Calculated properties

With GGA-PBE, we obtain for ordered Sn<sub>0.5</sub>Ge<sub>2</sub>Si<sub>0.5</sub>N<sub>4</sub> in C2/m a cell volume per atom of 10.5 Å^3/atom. With GGA-PBE, we obtain for WO3 in P-421m (+2% biaxial strain in the (001) plane) a cell volume per atom of 14.4 Å^3/atom. In the lab, unstrained WO3 (P21/c) shows a volume of 13.24 Å³/atom (diffraction). With GGA-PBEsol, we obtain for ilmenite sodium niobate a cell volume per atom of 13.0 Å^3/atom. When NaNbO3 (R-3) is measured, the volume is 12.83 Å³/atom (diffraction). Calculations on cubic barium metaplumbate in Pm-3m with PET-OMat-S (machine-learned potential) yield a cell volume per atom of 16.5 Å^3/atom. Measurements on BaPbO3 (C2/m) find a volume of 15.47 Å³/atom (diffraction). Calculations on LiTaO3 in P4/mbm with PET-MAD-S 1.6 (machine-learned potential) yield a cell volume per atom of 11.3 Å^3/atom. In experiments on LiTaO3 (R3c), the volume is 10.56 Å³/atom (diffraction). Calculations on AuCuSn<sub>2</sub> in P-3m1 (+2.4% [0001] uniaxial strain) with PET-OMat-S (machine-learned potential) yield a cell volume per atom of 21.7 Å^3/atom. With GFN1-xTB (tight binding), we obtain for Si5CGe4 in R3m (+1% biaxial strain in the (0001) plane) a cell volume per atom of 20.8 Å^3/atom. With rev-vdW-DF2, we obtain for ordered GeS<sub>0.25</sub>Se<sub>0.25</sub>Te<sub>0.5</sub> in Pm (ordering with Pm symmetry, 33% of pairs unlike) a cell volume per atom of 25.3 Å^3/atom. Calculations on TaAl<sub>5</sub> in R-3c with LDA yield a cell volume per atom of 15.7 Å^3/atom. With LAK, we obtain for Hg<sub>6</sub>SSe<sub>2</sub>Te<sub>3</sub> in P3m1 a cell volume per atom of 34.0 Å^3/atom. With PET-MAD-S 1.6 (machine-learned potential), we obtain for HfMo<sub>2</sub>N<sub>3</sub> in C2/m (ordering with C2/m symmetry, 33% of pairs unlike) a cell volume per atom of 10.7 Å^3/atom. With r²SCAN, we obtain for DyTiSi in P4/nmm (remark: doubtful) a cell volume per atom of 20.9 Å^3/atom.